Simulation summary

1. Sr12Ti10GeSiO36 (P2/m, No. 10), (10-3) surface plane: r2SCAN surface formation energy 1.3 J/m2
2. Ag2ScS2Cl (P-3m1): HSE06 computed bandgap 1.6 eV
3. MgAs2O6 (P-31m, No. 162): a hybrid's calculation of manganese's light (HSE06 ΔSCF on r²SCAN+U's structure, scaled to measurement) emission energy E_em of Mn²⁺ 2.06 eV
4. ZnSc2Se4 (P63mc), neutral Se vacancy: r2SCAN vacancy-induced change in total magnetic moment 0.00 Bohr magnetons
5. Sn2GeMo3O12 (Pnma, No. 62): r2SCAN theoretical density 4.18 g/cm3, energy relative to the most stable decomposition products 130 meV per atom, cohesive energy 5.26 eV atom⁻¹
6. Zn7TlInGe7As16 (P1, No. 1): HSE06 formation energy per atom -0.2 eV atom⁻¹
7. Ba2PF (R-3m): r²SCAN+rVV10 volume 28 Å3/atom
8. Nb6Ni16Ge3As4 (R-3m, No. 166), interstitial C: r2SCAN lattice volume expansion due to a single carbon interstitial 0.9 Å3
9. AgBiNiTeO6 (Pc, No. 7): r²SCANh maximum local magnetic moment 1.71 Bohr magnetons, μ_0M_s 0.00 T, energy of the lowest non-ferromagnetic order relative to the ferromagnetic state -7 meV per magnetic atom
10. BeSiAs2 (Pmc2_1, No. 26): HSE06 computed smallest direct gap 1.53 eV, computed E_g (with SOC) 1.10 eV, theoretical density 4.12 g/cm3, energy relative to the most stable decomposition products 15 meV per atom
11. GdSc22CrTe12Se24 (Pm, No. 6): r²SCAN+rVV10 (remark: the magnetic order is undecided) maximum local magnetic moment 6.98 Bohr magnetons, μ_0M_s 0.03 T, energy of the lowest non-ferromagnetic order relative to the ferromagnetic state -3 meV per magnetic atom
12. SbSeBr (P2_1/m, No. 11): r²SCAN+D4 computed smallest direct gap 1.22 eV
13. Sc4Pt5 (P4/m, No. 83): r2SCAN theoretical density 11.71 g/cm3, cohesive energy 6.07 eV atom⁻¹, density of states at the Fermi energy 0.494 per eV per atom
14. BaCa(O2)2 (C2/m, No. 12): the study of doping limits (r²SCAN, against HSE06's band edges) n-type Fermi-level pinning position below the conduction band edge 2.69 eV
15. CaMn2O4 (Pnma, No. 62): r²SCAN+U volume 11 Å3/atom [experimental value: CaMn2O4 (Pbcm): volume 10.89 Å³/atom (293 K, diffraction)]
16. Al2VO4 (P4_122, No. 91): r2SCAN computed bandgap 1.9 eV
17. Nd2Ni2In (Cmmm, No. 65), (111) surface plane, spin-restricted: r2SCAN surface formation energy 1.1 J/m2
18. Ge2Si3 (P4_12_12, No. 92): r2SCAN ε_elec from r2SCAN 13.05
19. LaPtAuSn2 (P2_1/m, No. 11): r2SCAN theoretical density 10.89 g/cm3, energy relative to the most stable decomposition products -40 meV per atom, cohesive energy 4.78 eV atom⁻¹, density of states at the Fermi energy 0.34 per eV per atom
20. Y11Ga20CrO48 (C2): r²SCANh volume 11 Å3/atom
21. Ni31B30 (C2/m, No. 12), (010) surface plane, spin-restricted: r2SCAN WF 4.4 eV
22. DyY3S6 (P21/m): r²SCAN+rVV10 (remark: 4f moments left out) total magnetic moment per atom 0.0 μB per atom
23. Sb4Te7 (R-3m): r²SCAN+D4 theoretical density 6.38 g/cm3, energy relative to the most stable decomposition products 38 meV per atom, density of states at the Fermi energy 0.43 per eV per atom
24. Nb6AgBi (Cmcm, No. 63): r2SCAN volume 20 Å3/atom
25. ThCu4Cd (F-43m, No. 216): r2SCAN rigidity modulus 47 GPa, Young's modulus 124 GPa
26. V2O5 (C2, No. 5): r²SCAN+rVV10 formation energy per atom -2.5 eV atom⁻¹ [experimental value: V2O5 (Pmmn): formation enthalpy -373 kcal/mol (298 K)]
27. TiVMoN3 (P-6): r2SCAN rigidity modulus 178 GPa, Young's modulus 442 GPa
28. Ti7Nb3MoB12C5 (R3m, No. 160): r2SCAN theoretical density 5.71 g/cm3, energy relative to the most stable decomposition products 33 meV per atom, cohesive energy 6.98 eV atom⁻¹, density of states at the Fermi energy 0.24 per eV per atom
29. ScRhTe (F-43m, No. 216): HSE06 computed smallest direct gap 0.99 eV, computed E_g (with SOC) 0.91 eV
30. Sc2O3 (R-3c, No. 167): derived from HSE06, and from the study of self-trapping (r²SCAN, with the carrier's self-interaction removed), with any spin-orbit correction computed bandgap with any SOC correction, minus the depth of the hole polaron level 4.44 eV
31. ZrRe3N6 (P6_3/mcm, No. 193): r2SCAN computed bandgap 0.0 eV
32. Cu(O2)2 (Pnnm), (011) surface: r²SCAN+U+rVV10 surface formation energy 0.6 J/m2